Calculated properties

griceite (LiF) by DFT (PBE) => shear modulus (Hill average) 49.30 GPa, Young's modulus (Hill average) 117.7 GPa, Poisson's ratio (Hill average) 0.193, longitudinal speed of sound in a polycrystal 7.187 km/s, transverse speed of sound in a polycrystal 4.432 km/s; vs lab value: shear modulus = 48.82 GPa (rock salt, 295 K, adiabatic, Hill average from single-crystal constants, ultrasonic pulse), Young's modulus = 91 GPa, Poisson's ratio = 0.225, longitudinal speed of sound = 7.16 km/s, transverse speed of sound = 4.31 km/s
Ni$_3$PtGe$_2$Si$_2$ [Pm], under uniaxial strain of +3% in the [001] direction, other dimensions fixed by DFT-LDA => theoretical band gap 0.00 eV
WMo [Cmmm], +1.6% uniaxial strain along [001] by PET-OMat-S (machine-learned potential) => energy relative to the unstrained cell 3.951 meV/atom, uniaxial stress, positive in tension 4.984 GPa
PbGeTi$_2$O$_6$ [P4/mmm], under 20 GPa pressure by DFT-LDA => hole mass (harmonic mean over directions) 0.370 m_e
alpha-GaF$_3$ by DFT (PBE) => static permittivity 6.8
K3NaCr2O8 [P-3m1], -1% biaxial strain in the (10-10) plane by DFT (PBEsol) => lattice constant c 7.410 Å, density 2.851 g/cm³, mean distance to the nearest neighbour 1.907 Å, shortest distance from Cr to its first shell of neighbours 1.626 Å, longest distance from Cr to its first shell of neighbours 1.655 Å, strain normal to the (10-10) plane 0.681 %; vs lab value: unstrained K3NaCr2O8 (hexagonal, P-3m1): density = 2.767 g/cm³; unstrained K3NaCr2O8 (P-3m1): a = 5.857, c = 7.521 Å (diffraction)
Ga$_4$Ag$_3$Ba [P4/mmm] by PET-OMat-S (machine-learned potential) => energy of formation -0.19 eV/atom
Zn$_2$Mg$_2$TeSe$_3$ [Fmm2] by DFT (PBE) => lattice constant a 8.435 Å, lattice constant b 8.474 Å, lattice constant c 12.00 Å, density 4.212 g/cm³, mean distance to the nearest neighbour 2.549 Å, shortest distance from Zn to its first shell of neighbours 2.500 Å
HfPt$_6$Si$_2$ [P$\bar{6}$], under 9 GPa pressure by DFT (PBEsol) => density of states within about 0.2 eV of the Fermi level 0.188 states/eV per atom
TaWMoP3 [P3m1] by r2SCAN meta-GGA (remark: doubtful: it includes the strain energy of another functional's geometry) => energy of formation -0.68 eV/atom
CaI$_2$ [Pnnm] by HSE06@PBE => theoretical band gap 4.62 eV; vs lab value: CaI2 (P-3m1): band gap = 6.0 eV
cassiterite (SnO$_2$) by DFT (PBEsol) (remark: without LO-TO splitting) => top optical phonon 733 cm-1; vs lab value: highest zone-centre phonon = 773 cm⁻¹ (rutile (cassiterite), Raman)
Ge$_3$S$_2$Se [Immm] by DFT (PBEsol) => energy of formation -0.26 eV/atom
w-BN, uniaxial [1$\bar{1}$00] strain of -1% by GW (G0W0@PBE) => theoretical band gap 6.60 eV; vs lab value: unstrained BN (phase not stated): band gap = 6.4 eV (300 K, indirect)
Mo$_2$S$_2$SeTe [P3m1] by PBE+D3(BJ) => energy of formation -0.70 eV/atom
CuKO [I4/mmm] by DFT-LDA => hole mass (harmonic mean over directions) 4.150 m_e
Mn$_4$Nd$_3$LaO$_{12}$ [Pm] by PBE+U => volume 12.5 Å³/atom
Ga$_5$InSbAs$_5$ [P3m1] by HSE06 hybrid DFT => theoretical band gap 0.44 eV
GaIn$_5$Se$_6$, isolated sheet, under an in-plane biaxial strain of -0.75% by SevenNet-0 (machine-learned potential) => energy relative to the unstrained cell 0.804 meV/atom, mean in-plane stress, positive in tension -0.494 N/m
AsGa2AlN4 [P-42m] by DFT-LDA => density of states within about 0.2 eV of the Fermi level 0.155 states/eV per atom
Ti$_2$HfGeO$_8$ [Cm] by revPBE => theoretical smallest direct gap 2.587 eV
SnMgAs$_2$ [R3m], uniaxial [0001] strain of -1.5% by DFT (PBEsol) => lattice constant a 4.300 Å, lattice constant c 20.45 Å, density 4.454 g/cm³, mean distance to the nearest neighbour 2.571 Å, shortest distance from Sn to its first shell of neighbours 2.536 Å, longest distance from Sn to its first shell of neighbours 2.718 Å
NiO$_2$ [P6$_3$/mmc] by PET-MAD-S 1.6 (machine-learned potential) (remark: doubtful: it includes the strain energy of another functional's geometry) => energy relative to the I4/m structure -56.28 meV/atom
Ga$_3$InN$_4$ [P3m1] by PBE+D4 => volume 12.4 Å³/atom
PtRh [R$\bar{3}$m], ε$_{biax}$ = -1.6% in the (0001) plane by DFT (PBEsol) => density of states within about 0.2 eV of the Fermi level 1.649 states/eV per atom, mean Fermi velocity 4.400 10⁵ m/s, mean in-plane stress, positive in tension -8.838 GPa
Ni$_4$SeTe$_3$ [P$\bar{3}$m1], P$\bar{3}$m1-type order, 25% pairs of dissimilar atoms by AM05 => volume 17.3 Å³/atom
PtCoFe$_6$ [P4/mmm], uniaxial [110] strain of -1% by DFT (PBE) => volume 12.3 Å³/atom
ScTeCl, isolated sheet by r2SCAN meta-GGA (remark: without LO-TO splitting) => top optical phonon 300 cm-1
MnFePd6 [Fm-3m] by DFT (PBEsol) => density of states within about 0.2 eV of the Fermi level 0.809 states/eV per atom, spin polarisation near the Fermi level -15.95 %, largest spin moment on one atom 3.682 μB
B$_2$NP [R3m] by DFT (PBEsol) => shear modulus (Hill average) 187.4 GPa, Young's modulus (Hill average) 439.2 GPa, elastic constant C11 444.9 GPa, elastic constant C12 98.53 GPa, elastic constant C13 80.47 GPa, elastic constant C33 613.9 GPa
Mg3ZnSi4As8 [P1] by PBE0 => theoretical smallest direct gap 2.581 eV
2H-NiAgO$_2$ [P6$_3$/mmc] by PET-OMat-S (machine-learned potential) => volume 12.0 Å³/atom; vs lab value: NiAgO2 (R-3m): volume = 11.45 Å³/atom (diffraction)